Computed values

* CdClS2Sb (Pnma): PBE volume 24.6 Å³/atom; vs measured: volume 23.80 Å³/atom (293 K, diffraction)
* GeSn(11-20) slab (R-3m), H-passivated thin film, t = 6.6 Å: PBEsol electron affinity 3.79 eV
* As2FeKMn(1 1 0) slab (Cmme), t_film = 9.7 Å: PBEsol surface energy 1.05 J/m2
* tin(IV) oxide (SnO2) (I4/m), neutral Sn vacancy (V_Sn), 36-site supercell: PBEsol mean outward shift of the defect site's first shell of neighbours 0.084 Å, largest shift of a host atom 0.188 Å
* YCl3 (C2/m), sheet, 1 layer: PBE+D3(BJ) mean distance to the nearest neighbour 2.640 Å, height between the outermost atoms 2.975 Å, lattice constant a 6.810 Å
* MoSSe (P-6m2), neutral S vacancy (V_S), 24-site supercell: PBE0 theoretical widest gap near the Fermi level 1.219 eV, theoretical gap between filled and empty levels 1.219 eV; vs measured: MoSSe (P3m1): optical gap 1.68 eV (film, 1 layer, photoluminescence)
* IrLi2O6Re (R-3): PBE lattice constant a 5.143 Å, lattice constant c 13.34 Å
* Ga4Se3Te (P3m1), Al substituting for Ga (Al_Ga) (site 2 of 4), 1-in-16 replacement: PBE+D3(BJ) lattice constant a 3.863 Å, lattice constant c 16.05 Å, mean distance from the doped site to its 4 nearest neighbours 2.571 Å, change in volume per atom 0.064 %
* Cd3Te5Zn2 (Imm2): r²SCAN theoretical widest gap near the Fermi level 1.292 eV, theoretical gap between filled and empty levels 1.292 eV; vs measured: Zn0.40Cd0.60Te (alloy, F-43m): band gap 1.84 eV (film, 4.5 K, exciton photoluminescence plus binding energy)
* AgAu, thin film exposing the (11-20) face, approximately 7 Å thick, with Pt on the outermost Ag sites: PBE (remark: doubtful) density of states within about 0.2 eV of the Fermi level 0.359 states/eV per atom
* AlN2Sc (P3m1), neutral N vacancy (V_N) (next to 3 Al and 1 Sc), 36-atom supercell, referenced to the pure elements: PBEsol defect formation energy 4.73 eV
* Mo4SSe7 (P3m1), neutral H interstitial defect (H_i), 36-atom supercell, referenced to the pure elements: r²SCAN+rVV10 defect formation energy 1.23 eV